2H-barium nickelate in P6$_{3}$/mmc, no. 194, La$_{Ba}$ center by r2SCAN with HSE06 band edges (remark: further charges may be stable) => E$_{ZPL}$ (hole capture, initial charge 0) 2.37 eV, Franck–Condon shift for hole capture at charge 0 0.97 eV, mean phonon energy of the q → q + 1 hole-capture transition with q = 0 47 meV, classical hole capture barrier from the configuration coordinate diagram (initial charge 0) 0.51 eV, PL band maximum ħω_max for radiative capture of a VBM hole in charge state 0 1.40 eV, luminescence band width at 300 K for capture of a hole by the defect with charge 0 0.59 eV
RbMnF$_{4}$·H$_{2}$O(10$\bar{1}$) slab in C2/c, no. 15, terminated by H over HO, from the bulk band edges by HSE06 => electron affinity (EA) 3.49 eV
VZnAgO$_{4}$ in I$\bar{4}$, no. 82, Mo$_{V}$ center by r2SCAN with HSE06 band edges (remark: further charges may be stable) => number of unpaired spins in charge state +1 0.00, number of unpaired spins in charge state 0 1
PdGeS$_{3}$ in C2/m, no. 12, V$_{S}$ center, atomic position 4i: 0.42, 0, 0.71 by HSE06 => acceptor ionization energy (−1/0) 1.79 eV, trap depth E$_{c}$ − E$_{t}$ (−1/0) 0.44 eV, trap level E$_{t}$ − E$_{v}$ (−2/−1) 2.17 eV, trap depth E$_{c}$ − E$_{t}$ (−2/−1) 0.05 eV
ZrCuKSe$_{3}$(011) slab in Cmcm, no. 63, terminated by Cu over 2 Se, from the bulk band edges by r2SCAN => electron affinity (EA) 4.32 eV
Ca$_{5}$Si$_{2}$O$_{11}$C in P2$_{1}$/c, no. 14, Li$_{Ca}$ center, Wyckoff position 4e at (0.33, 0.01, 0.13) by r2SCAN with HSE06 band edges (remark: further charges may be stable) => ZPL of the conduction-band-to-defect transition (initial charge state 0) 5.24 eV, relaxation energy for electron capture in charge state 0 1.34 eV, average vibrational quantum for electron capture by a centre of charge 0 73 meV, lower bound to the Huang-Rhys S factor for electron capture at a centre in charge state 0 18.4, classical energy barrier to non-radiative electron capture by the defect in charge state 0 2.84 eV, PL peak position for radiative electron capture by the 0 charge state 3.90 eV
Ta$_{2}$Se$_{3}$ in P2$_{1}$/m, no. 11, neutral V$_{Ta}$ center, Wyckoff 2e, x = 0.32, y = 0.25, z = 0.5, tantalum-rich growth conditions by r2SCAN (remark: Another defect let the crystal relax to a form that is 5 meV per atom lower, so the crystal may be unstable, though in a metal so small a gain may come from the sampling of k-points) => E$_{form}$ 0.91 eV
zircon (ZrSiO$_{4}$), N$_{O}$ center by HSE06 => trap level E$_{t}$ − E$_{v}$ (+1/+2) 1.16 eV, trap depth E$_{c}$ − E$_{t}$ (+1/+2) 5.29 eV, trap level E$_{t}$ − E$_{v}$ (0/+1) 1.46 eV, donor ionization energy (0/+1) 4.99 eV, acceptor ionization energy (−1/0) 2.47 eV, trap depth E$_{c}$ − E$_{t}$ (−1/0) 3.98 eV
aluminum nitride, nearest-neighbor V$_{Al}$–Mg$_{Al}$ pair by HSE06 (remark: Mg_Al–v_Al can rearrange into a lower defect; v_Al can rearrange into a lower defect) => binding energy E$_{b}$ for Mg$_{Al}$[−1] + V$_{Al}$[+1] → (Mg$_{Al}$–V$_{Al}$)[0] (energy cost of separating the pair) 0.49 eV, binding energy E$_{b}$ for Mg$_{Al}$[−1] + V$_{Al}$[0] → (Mg$_{Al}$–V$_{Al}$)[−1] (energy cost of separating the pair) -0.01 eV, binding energy E$_{b}$ for Mg$_{Al}$[−1] + V$_{Al}$[−1] → (Mg$_{Al}$–V$_{Al}$)[−2] (energy cost of separating the pair) -0.29 eV, binding energy E$_{b}$ for Mg$_{Al}$[−1] + V$_{Al}$[−2] → (Mg$_{Al}$–V$_{Al}$)[−3] (energy cost of separating the pair) -0.81 eV
MnAu2 in I4/mmm, (110) surface, ending in MnAu2 over MnAu2 by r2SCAN => outward relaxation of surface Au atoms relative to the slab center 0.02 Å, outward relaxation of surface Mn atoms relative to the slab center -0.01 Å
Si, He migration by the interstitial mechanism, diamond-cubic, charge 0 by RPA+ on r2SCAN's orbitals => ΔE$_{m}$ for three-dimensional migration 0.76 eV
Zr$_{3}$Lu$_{4}$O$_{12}$ in P1, no. 1, F$_{O}$ center, 1a site, fractional coordinates 0.07, 0.6, 0.9, growth limit where the defect forms most readily by r2SCAN with HSE06 band edges => formation energy with the Fermi level at midgap -0.98 eV
Ba3Te2 in R-3m by r2SCAN+rVV10 => monolayer EA 2.59 eV, layer thickness between outermost atomic planes 8.14 Å, layer strain upon isolation from the bulk -0.8 %, basal spacing of the crystal 12.18 Å, distance of closest approach between atoms of different layers 4.89 Å
strontium titanate(11$\bar{2}$0) slab in R$\bar{3}$c, no. 167, terminated by 2 O over O, from the bulk band edges by HSE06 => valence band maximum below the vacuum level 7.16 eV [experiment: SrTiO3 (cubic perovskite, Pm-3m): ionisation energy 7.5 eV ((001) face, photoelectron spectroscopy)]
luzonite Ga$_{0.75}$Al$_{0.25}$As, Si$_{Al}$ center, in the growth limit that most favours this defect by r2SCAN with HSE06 band edges => formation energy with the Fermi level at midgap 0.33 eV
marrite (PbAgAsS$_{3}$), V$_{S}$ center, Wyckoff position 4e at (0.28, 0.05, 0.16) by r2SCAN with HSE06 band edges (remark: further charges may be stable) => FWHM at 300 K of the luminescence from electron capture by a centre of charge +2 0.38 eV